Calculated properties

zirconium pentatelluride, two-dimensional (2D) nanosheet, in-plane ε_xx = ε_yy = +0.75% | DFT (PBEsol) | calculated electronic band gap 0.00 eV
WGeSi2O8 (space group Pm) | HSE06 hybrid DFT | calculated electronic band gap 0.00 eV
orthorhombic zirconium germanate (space group #65), P = 1.5 GPa | GW (G0W0@PBE) | calculated electronic band gap 2.86 eV
HgTe (space group P3221), +2% biaxial strain in the (0001) plane | PBE+D3(BJ)-ATM+SOC | calculated electronic band gap 0.35 eV; vs lab value: unstrained HgTe (F-43m): band gap 0 eV (a semimetal, at an unstated temperature)
trigonal Co₉WTaTi (space group #156), ε = +2.4% along [0001], all other strain components zero | r2SCAN meta-GGA | calculated electronic band gap 0.00 eV
trigonal Zn₂MgO₃ (space group #156), -0.75% (101̄0) biaxial strain | DFT-LDA | calculated electronic band gap 1.35 eV; vs lab value: Zn2MgO3 (alloy, P63mc): band gap 3.99 eV (film, optical transmission)
monoclinic Sn₃TiS₃Se₅ (space group #6) | DFT (PBE) | calculated electronic band gap 0.00 eV
orthorhombic TiTa₃C₄ (space group #65) | WC | calculated electronic band gap 0.00 eV